DFT results

tetragonal thallium indium ditelluride | rSCAN | atomic volume: 34.0 Å3/atom; vs measured: volume = 32.28 Å³/atom (diffraction)
SnPb4Se5 (space group I4/mmm, #139), -1.5% biaxial strain parallel to (001) | GFN1-xTB (tight binding) | ΔE vs. the undeformed cell: 10.68 meV atom⁻¹ | mean in-plane normal stress in the tension-positive convention: -4.667 GPa
ZnHgS2 (space group P3m1, #156) | DFT (PBEsol) (remark: without LO-TO splitting) | maximum zone-center phonon frequency (no LO-TO splitting): 325 1/cm
ZnS (space group P3m1), -1.2% biaxial strain in the (0001) plane | MACE-MPA-0 (machine-learned potential) | atomic volume: 19.9 Å3/atom; vs measured: unstrained ZnS (16-layer polytype, P63mc): volume = 19.78 Å³/atom (diffraction)
HfGe5N8 (space group I-4, #82) | TASK | calculated electronic band gap: 2.51 eV
Bi6Te5Se (space group P3m1, #156) | PET-OMAD-S+D3(BJ) (machine-learned potential) | frequency of the lowest Γ-point optical mode (negative values denote imaginary frequencies): 24.06 1/cm
TaBiS2Se2 (space group P3m1, #156), at 3 gigapascals | PBE+D3(BJ) | ΔV/V: -6.333 %
TiZrSn2O6 (space group P4mm, #99) | PBE+U | atomic volume: 14.3 Å3/atom
Zr3HfO8 (space group Pmm2, #25) | DFT (PBEsol) | formation energy: -3.57 eV atom⁻¹
Ti3VB4 (space group Pm), +1% biaxial strain in the (001) plane | DFT (PBE) | a-axis length: 4.554 Å | lattice parameter b: 3.054 Å | lattice parameter c: 5.984 Å | mass density: 4.745 g/cm^3 | average distance from each atom to its closest neighbor: 2.067 Å | shortest V–neighbor distance in the first coordination shell: 2.289 Å
cubic VSrO3 (space group Pm-3m, #221), spins antiparallel between neighbouring (111) planes | HSEsol (remark: doubtful: a missing or small moment may come from starting with too little spin, or none) | max. atomic spin moment m_s: 0.000 μ_B
MoWCO (space group P3m1) | PET-OMAD-S (machine-learned potential) (remark: without LO-TO splitting) | maximum zone-center phonon frequency (no LO-TO splitting): 797 1/cm